Calculated properties

ZrHfCo4Si4 in Cmmm, no. 65, at 10 GPa
functional: PW91
theoretical energy gap: 0.00 eV

In6ZrHf in I4mm, no. 107
functional: DFT (PBE)
electronic density of states near the Fermi level (within about 0.2 eV): 0.278 states/eV per atom

InGaAs2 in Cm, -2.4% uniaxial strain along [100]
functional: MACE-MPA-0 (machine-learned potential)
V/N: 26.5 Å³ per atom

As2Te2Se, 2D sheet
functional: HSE06 hybrid DFT
theoretical energy gap: 1.38 eV

TaLaSr2As4 in C2/m, no. 12, +1% uniaxial strain along [010]
functional: DFT (PBE)
d_max from Sr to its first coordination shell: 3.237 Å
mean transverse normal strain: -0.277 %

NbSiC2 in P3m1, P3m1 order with 38% unlike pairs
functional: DFT (PBEsol)
electronic density of states near the Fermi level (within about 0.4 eV): 0.399 states/eV per atom
E_rel (reference: P3m1 ordering, 25% unlike pairs): 66.46 meV atom⁻¹

SnGeO3 in C2/m, no. 12
functional: r²SCAN+rVV10
average electron effective mass: 0.33 m0

Ca2FeGe2O7 in P-421m
functional: PBE+U
largest local spin magnetic moment μ_spin: 3.710 Bohr magnetons

GaCuSTe in R3m, no. 160, -1% uniaxial strain along [0001]
functional: PET-MAD-S 1.6 (machine-learned potential)
remark: without LO-TO splitting
highest phonon wavenumber at q = 0 (without LO–TO splitting): 382 cm⁻¹

ScCoSi in Pnma
functional: DFT (PBEsol)
unit-cell edge length a: 6.389 Å
b-axis lattice constant: 3.956 Å
unit cell dimension c: 6.728 Å
density ρ: 5.155 g/cc
average nearest-neighbor distance: 2.427 Å
minimum first-shell coordination distance d_min of Sc: 2.679 Å
experiment: a = 6.401 Å (powder, Guinier X-ray diffraction, on the paper's own axes)

magnesium hafnate in Cm, no. 8
functional: DFT (PBE)
remark: doubtful
hole effective mass (harmonic mean over directions): 1.331 m0

HgZnFe2Sb4 in P-3m1, no. 164
functional: DFT (PBE)
electronic density of states near the Fermi level (within about 0.4 eV): 0.787 states/eV per atom
spin polarisation of the electronic states near the Fermi level: -48.50 %
largest local spin magnetic moment μ_spin: 1.295 Bohr magnetons

ZrPbO2Se in P4/mmm, no. 123, at 3 GPa
functional: DFT (PBE)
theoretical energy gap: 1.01 eV

AsB3 in Cm, no. 8
functional: rVV10
V/N: 13.0 Å³ per atom

BaPb in Cmcm, -0.8% biaxial strain in the (001) plane
functional: rSCAN
theoretical energy gap: 0.00 eV

ZrFe2Si2 in I4/mmm, no. 139
functional: DFT (PBEsol)
V/N: 13.4 Å³ per atom